First-principles data

Calculations on AgEuTeF (P4/nmm) with DFT-r2SCAN yield an incompressibility of 53 GPa. Calculations on rock-salt scandium monoselenide ((001) biaxial strain, ε = -1%) with LAK yield a cell volume per atom of 20.7 Å³/atom. Measurements on unstrained ScSe (Fm-3m) find a volume of 20.09 Å³/atom (diffraction). With HSE12s, we obtain for Ca2SrSi (P4/mmm) a C33 of 38.69 GPa, a C44 of 15.78 GPa, a Poisson's ratio (Voigt–Reuss–Hill average) of 0.221, a longitudinal wave velocity of the polycrystalline aggregate of 4.356 km s⁻¹, a speed of sound (shear waves, polycrystal) of 2.607 km s⁻¹ and a θ_D from elastic constants of 262.5 K. Calculations on ZnIr2Ba2 (Immm) with TM yield a density of states within about 0.2 eV of the Fermi energy of 0.771 states/eV per atom. With PET-OMat-S (machine-learned potential), we obtain for Hf3MoC2Si2 (P3m1) an incompressibility of 176 GPa. With AM05, we obtain for SnCs2I3Br (I4mm) a formation energy per atom of -1.24 eV per atom. Calculations on BaHSI (P6_3mc) with WC yield a C33 of 29.19 GPa, a C44 of 7.08 GPa, a Poisson's ratio (Voigt–Reuss–Hill average) of 0.369, a longitudinal wave velocity of the polycrystalline aggregate of 2.666 km s⁻¹, a speed of sound (shear waves, polycrystal) of 1.216 km s⁻¹ and a θ_D from elastic constants of 128.0 K. Calculations on MoP2 (Cmc21) (+2% biaxial strain in the (100) plane) with PET-MAD-S 1.6 (machine-learned potential) yield an energy relative to the unstrained structure of 11.59 meV/atom and a mean in-plane stress σ_∥ (positive = tensile) of 5.939 GPa. Calculations on AcScTeO6 (P312) (+2% uniaxial strain along [0001]) with DFT-HSE06 yield a lattice parameter a of 5.336 angstrom, a lattice constant c of 5.410 angstrom, a theoretical density of 6.170 g/cm³, a mean nearest-neighbour (NN) spacing of 2.014 angstrom, a shortest Ac nearest-neighbour distance of 2.558 angstrom and a longest Ac bond length in the first coordination shell of 2.558 angstrom. Calculations on LiSiNO (Pmmn) with DFT-r2SCAN yield an electron band mass of 0.54 m₀. Calculations on ordered Cd0.25Zn0.75O (P-4m2) with vdW-DF2 (remark: without LO-TO splitting) yield a highest optical phonon frequency at Γ of 484 1/cm. With DFT-HSE06, we obtain for CoNiS2 (P-4m2) (remark: doubtful: it includes the strain energy of another functional's geometry) a formation energy per atom of -0.38 eV per atom. With TM, we obtain for BaSrAuAs (F-43m) an electron band mass of 0.14 m₀. With LDA (VWN), we obtain for Pt4ScY3 (P4/mmm) a computed bandgap of 0.00 eV. Calculations on Si5C (P3m1) ((0001) biaxial strain, ε = -0.8%) with Tersoff (force field) yield an energy relative to the unstrained structure of 1.556 meV/atom and a mean in-plane stress σ_∥ (positive = tensile) of -1.931 GPa. Calculations on BaSnS2 (Pm) with PET-OMAD-S (machine-learned potential) yield an incompressibility of 39 GPa. Calculations on PtHf2S5Se (P3m1) (+2% strain applied along the [1-100] axis) with HSE06+D3(BJ) yield a computed minimum direct band gap of 1.877 eV, an energy relative to the unstrained structure of 4.005 meV/atom and a uniaxial stress (+ tensile, − compressive) of 3.173 GPa. With PET-MAD-S 1.6 (machine-learned potential), we obtain for In5P2As2Sb (R3m) a formation energy per atom of -0.32 eV per atom. With MACE-MPA-0+D3(BJ) (machine-learned potential), we obtain for Ga2Tl2S3Te (P3m1) a G_H of 14.98 GPa, a Young's modulus E in the Hill approximation of 38.50 GPa, a C11 of 62.58 GPa, a C12 of 21.39 GPa, a C13 of 13.83 GPa and a C33 of 49.15 GPa. Calculations on MgScCuPt (P4mm) with DFT-r2SCAN yield an intrinsic resistivity at 300 K of 14.6 uOhm cm. With DFT-HSE06, we obtain for V2TaSiC4 (P3m1) ((10-10) biaxial strain, ε = +1%) a cell volume per atom of 11.7 Å³/atom. Calculations on In2Al5As6P (R3m) with DFT-r2SCAN yield a cell volume per atom of 24.0 Å³/atom. Calculations on AlIn2ScN4 (R-3m) ((0001) biaxial strain, ε = +3.6%) with OFR2 yield a computed bandgap of 1.34 eV. With DFT-r2SCAN, we obtain for BaB2SnO6 (R-3) ((0001) in-plane biaxial strain of -1.5%, no out-of-plane cell relaxation) a computed bandgap of 4.78 eV. With DFT-HSE06, we obtain for GaIn4P3Sb2 (R3m) (pressurized to 8 GPa) a cell volume per atom of 25.2 Å³/atom. Calculations on AuCs3Cl2 (I4/mmm) with DFT-PBEsol yield a lowest zone-centre optic mode frequency (negative when imaginary) of 19.01 1/cm. With DFT-r2SCAN, we obtain for AgK2SbO4 (I-4) (constrained to the K2NaSbO4 lattice) a mean nearest-neighbour (NN) spacing of 2.159 angstrom and an average distance from the Ag site to its 4 nearest neighbors of 2.305 angstrom. With MACE-MPA-0 (machine-learned potential), we obtain for weberite-type TaY3O7 (C222_1) a formation energy per atom of -3.56 eV per atom. Calculations on tin disulfide (SnS2) (Fd-3m) with DFT-r2SCAN (remark: without LO-TO splitting) yield a highest optical phonon frequency at Γ of 322 1/cm. Experimentally, SnS2 (P-3m1) has a highest zone-centre phonon of 339 cm⁻¹ (single crystal, room-temperature far-infrared reflectivity). Calculations on zinc oxide (ZnO) (P3m1) with DFT-r2SCAN yield a cell volume per atom of 11.8 Å³/atom. Experiment gives ZnO (P63mc) a volume of 11.90 Å³/atom (293 K, diffraction). Calculations on TiNbZn2 (P4/mmm) with DFT-HSE06 yield a cell volume per atom of 15.6 Å³/atom. Calculations on GaZn2Ag (R3m) ([1-100]–[11-20] shear strain: +1.12%) with DFT-HSE06 yield a density of states within about 0.2 eV of the Fermi energy of 0.267 states/eV per atom, a mean carrier speed at the Fermi energy of 10.29 10⁵ m/s, an energy relative to the unstrained structure of 0.149 meV/atom and a shear stress of 0.266 GPa.